Calculated properties

When palladium-site zinc (ZnPd) (site 2 of 4) in MgHf2Pd9 (space group P4/mmm) (1 in 18) is calculated with HSE, the substitutional energy is 0.37 eV.

When tellurium-site phosphorus (PTe) (site 2 of 2) in Ba4SeTe3 (space group Pmmm) (1 in 12) is calculated with r²SCAN, the total spin magnetic moment of the cell is 1 μB.

When the (11-20) surface of ScMoO2 (space group R-3m) (7.6 Å film) is calculated with GGA-PBEsol, the γ_surf is 0.57 J/m2.

We ran r2SCAN+SOC on LiMoOsAl(110) (space group F-43m) (4.3 Å film) and found that its average DOS within approximately ±0.2 eV of the Fermi level is 0.837 states/eV per atom.

We ran GGA-PBEsol on WMoGe2 (space group P-6m2) and found that its volume per atom is 15.6 Å3/atom.

When Mg3BN3 (space group P4/mmm) is calculated with optB88-vdW (remark: doubtful: the gap is so narrow that the bands may be inverted), the electron band mass is 0.27 mₑ.

When tin-site indium (InSn) (next to 1 Bi and 5 Sb) in Sn5BiSb4 (space group Fmmm) (1 in 15) is calculated with r²SCAN, the cell length a is 6.146 Å, the unit cell dimension b is 6.190 Å, the lattice parameter c is 30.89 Å, the average bond length at the dopant site (6 nearest neighbors) is 3.091 Å and the ΔV_atom/V_atom is -0.119 %.

When a freestanding sheet of VSiTe (space group P4/nmm) (3 layers) is calculated with HSE06+D3(BJ), the theoretical energy band gap is 0.00 eV.

When Mg2NbPd3 (space group P4/mmm) is calculated with r²SCAN, the average DOS within approximately ±0.2 eV of the Fermi level is 0.381 states/eV per atom.

When ζ-V4C3 is calculated with r2SCAN+D3(BJ)-ATM, the average DOS within approximately ±0.2 eV of the Fermi level is 0.460 states/eV per atom.

When CoAl3(0001) (space group P63/mmc) (15.0 Å film) is calculated with r2SCAN+rVV10, the WF is 3.69 eV.

We ran GGA-PBEsol on Ti2V2CN3(11-20) (space group R-3m) (7.4 Å film) and found that its γ_surf is 2.83 J/m2.

We ran AM05 on mercury-site bismuth (BiHg) in Mg2CdHgSe4 (space group I-42m) (1 in 4) (remark: doubtful: it includes the strain energy of another functional's geometry) and found that its substitutional energy is 1.29 eV.

When magnesium-site sulfur (SMg) in MgC2 (space group P42/mnm) (1 in 16) is calculated with optB88-vdW, the theoretical maximum gap around the Fermi energy is 2.027 eV and the theoretical energy gap between occupied and unoccupied states is 2.027 eV.

When selenium-site arsenic (AsSe) in Ca2SeTe (space group P4/mmm) (10% As) is calculated with RS-DDH (remark: doubtful: differences from other cells or methods may come from unequal k-meshes, smearings or other settings), the largest local magnetic moment (spin contribution) is 0.521 μB.

We ran r²SCAN on Zr substituting for Ti in TiNi2Cu (space group Pmmn) (1 in 8) and found that its substitutional energy is 0.21 eV.

We ran HSE on KIrSe2(11-20) (space group R-3m) (5.8 Å film) (remark: doubtful: it includes the strain energy of another functional's geometry) and found that its γ_surf is 0.86 J/m2.

When normal spinel NiAl2O4 is calculated with GAM (remark: doubtful: it includes the strain energy of another functional's geometry), the ΔEf is -1.77 eV/atom. In the lab, it shows a formation enthalpy of -1921 kJ/mol (298 K, Kubaschewski's thermochemical tables).

We ran GGA-PBEsol on SrGaP (space group Pnma) (remark: without LO-TO splitting) and found that its ω_max(Γ) is 301 1/cm.

We ran r²SCAN on Ba2Zn2O2SeTe (space group P3m1) and found that its hole effective mass (harmonic mean over directions) is 0.360 mₑ.

When B substituting for Si in Cu2ZnSiS2Se2 (space group Fmm2) (1 in 4) is calculated with GGA-PBEsol, the substitutional energy is 1.01 eV.

When carbon-site nitrogen (N_{C}) (next to 3 Nb and 3 V) in V2NbTa2C5 (space group R-3m) (1 in 20) is calculated with PBEsol+DMFT, the maximum dynamically screened moment of a d shell in the paramagnetic state is 0.191 μB and the highest instantaneous on-site magnetic moment of the d electrons is 1.769 μB.

When a neutral native lanthanum interstitial (La_{i}) in LaPt3Al2 (space group Cmcm) (24-atom cell, from the pure elements) is calculated with optB88-vdW (remark: doubtful: it includes the strain energy of another functional's geometry), the ΔEf is 2.92 eV.

When ZrNbSb(100) (space group Pnma) (11.0 Å film) is calculated with HSEsol (remark: doubtful: it includes the strain energy of another functional's geometry), the γ_surf is 2.43 J/m2.

We ran GGA-PBEsol on silver-site lead (PbAg) in LaAg2Al2 (space group I4/mmm) (1 in 10) and found that its average DOS within approximately ±0.4 eV of the Fermi level is 0.544 states/eV per atom.

When Pd4CuAl3(110) (space group P4/mmm) (8.6 Å film) is calculated with r2SCAN+SOC, the WF is 4.75 eV.

We ran r2SCAN+SOC on Cs substituting for Sr in SrAgP (space group P63/mmc) (1 in 18) (remark: doubtful) and found that its substitutional energy is 2.33 eV.

When silicon-site iron (FeSi) (site 1 of 2) in keatite (SiO2) (1 in 12) is calculated with r2SCAN+SOC, the total spin magnetic moment of the cell is 3.999 μB, the largest local magnetic moment (spin contribution) is 3.283 μB and the highest atom-resolved orbital moment mL in absolute value is 0.007 μB.

We ran GGA-PBEsol on CaWO4(010) (space group P2/c) (5.8 Å film) and found that its valence band maximum below the vacuum level is 7.56 eV.

We ran MACE-MPA-0+D3(BJ) (machine-learned potential) on Mo2S2SeTe (space group Pm) and found that its ΔEf is -0.71 eV/atom.

When Co2PdNi4(11-20) (space group R3m) (5.0 Å film) is calculated with GGA-PBEsol, the net spin moment is 0.95 Bohr magnetons per atom.

When Li substituting for Zn in BaMgZn2Ga2 (space group P-3m1) (1 in 18) is calculated with SevenNet-0 (machine-learned potential), the substitutional energy is -0.03 eV.